DFT results

r²SCAN run on rhombohedral In4AlSb5 [R3m] finished: crystallographic density D_x = 5.344 g/cm3, mean nearest-neighbor separation = 2.785 Å, cell length a = 4.584 Å, c-axis lattice parameter = 56.10 Å, average nearest-neighbor distance at the 4-coordinate Sb site = 2.807 Å
LDA run on orthorhombic W2ReO9 [Cmmm], +1.5% [100] uniaxial strain finished: calculated VBM–CBM gap = 0.00 eV
vdW-DF-cx run on rhombohedral Ru2IrNiSi8 [R3m] finished: average DOS within approximately ±0.4 eV of the Fermi level = 0.393 states/eV per atom
PET-MAD-S 1.6 (machine-learned potential) run on SrCd2As2 [P-3m1], +2% uniaxial strain along [1-100] finished: atomic volume = 26.1 Å^3/atom
GGA-PBEsol run on ZnSiO3 [Cm] finished: cell length a = 11.96 Å, unit-cell parameter b = 2.819 Å, c-axis lattice parameter = 6.193 Å, crystallographic density D_x = 4.709 g/cm3, mean nearest-neighbor separation = 1.747 Å, β (conventional cell) = 107.2 deg; vs measured: ZnSiO3 (ilmenite, R-3): density 5.253 g/cm³ (X-ray density, powder X-ray diffraction)
GGA-PBE run on Sr2PdO3 [Immm], +3.6% biaxial strain in the (001) plane, other dimensions held finished: mean nearest-neighbor separation = 2.210 Å, minimum first-shell distance around Sr = 2.486 Å, longest Sr–neighbour distance in the first coordination sphere = 2.801 Å
GGA-PBEsol run on orthorhombic CdGeCS [Pmm2] finished: calculated VBM–CBM gap = 0.00 eV
LDA run on skutterudite CeRu4P12 finished: cell length a = 7.969 Å, crystallographic density D_x = 6.011 g/cm3, mean nearest-neighbor separation = 2.354 Å; vs measured: a = 8.038 Å (X-ray diffraction)
r²SCAN run on tetragonal Ba6SiGeO10 [I-42m] finished: electron effective mass = 0.58 mₑ
GGA-PBE run on rhombohedral Al2AsSb [R3m] finished: cell length a = 4.231 Å, c-axis lattice parameter = 20.77 Å, crystallographic density D_x = 3.879 g/cm3, mean nearest-neighbor separation = 2.542 Å, minimum first-shell distance around Al = 2.488 Å, longest Al–neighbour distance in the first coordination sphere = 2.689 Å
GGA-PBEsol run on tetragonal KNaMg2As2 [P4mm], biaxial ε_∥ = -1.5%, (100) plane finished: atomic volume = 24.1 Å^3/atom
SevenNet-l3i5 (machine-learned potential) run on hexagonal Zn3PAs [P-6m2] finished: stiffness matrix element C44 = 12.99 GPa
GGA-PBEsol run on α-germanium(IV) nitride, biaxial ε_∥ = +3%, (11-20) plane finished: calculated VBM–CBM gap = 1.86 eV
PET-OMat-S (machine-learned potential) run on Al2PAs [R3m] finished: bulk modulus K = 74 GPa
GFN1-xTB (tight binding) run on anatase (titania), 3 GPa finished: atomic volume = 9.9 Å^3/atom; vs measured: TiO2 (I41/amd) at ambient pressure: volume 11.37 Å³/atom (298 K, diffraction)
MACE-MPA-0 (machine-learned potential) run on body-centered cubic strontium finished: atomic volume = 54.1 Å^3/atom; vs measured: Sr (Fm-3m): volume 56.32 Å³/atom (diffraction)
GGA-PBE run on Y2C2IBr, freestanding sheet, -3% in-plane uniaxial strain perpendicular to the shortest lattice vector (remark: doubtful: the k-mesh, or the interpolation on it, may be too coarse) finished: average DOS within approximately ±0.2 eV of the Fermi level = 0.294 states/eV per atom
GGA-PBE run on tetragonal MnCo [P4/mmm], in the MnPd lattice finished: average DOS within approximately ±0.4 eV of the Fermi level = 1.526 states/eV per atom, spin polarization near the Fermi level = -57.24 %, largest atomic spin magnetic moment = 3.454 μB
GGA-PBEsol run on trigonal InAl3N4 [P3m1], biaxial ε_∥ = -0.5%, (0001) plane finished: atomic volume = 11.6 Å^3/atom
LAK run on Mg3Au [P63/mmc] finished: calculated VBM–CBM gap = 0.00 eV
PBEsol+U run on HfZrO4 [Pc] finished: electron effective mass = 1.83 mₑ
PBE+D3(BJ) run on tetragonal Al2SbBi [P4mm] finished: atomic volume = 26.6 Å^3/atom
LDA run on trigonal W2Mo2Se3Te5 [P3m1], +1% [0001] uniaxial strain finished: direction-averaged hole mass m_h (harmonic mean) = 0.735 mₑ
GFN1-xTB (tight binding) run on rhombohedral B5P3N2 [R3m] (remark: without LO-TO splitting) finished: highest Γ-point phonon frequency = 989 1/cm